First-principles data

When SiGe (space group R$\bar{3}$m) (+3% uniaxial strain along [11-20]) is calculated with PBE (remark: without LO-TO splitting), the ω$_{max}$(Γ) is 460 cm^-1. Experimentally, Si0.5Ge0.5 (diamond-type random alloy, Fd-3m) has a highest zone-centre phonon of 490 cm⁻¹ (film, 300 K, Raman scattering).
We ran LDA on SrIn$_2$As$_2$ (space group P6$_3$/mmc) (-3.6% uniaxial strain along [11-20]) (remark: without LO-TO splitting) and found that its ω$_{max}$(Γ) is 222 cm^-1.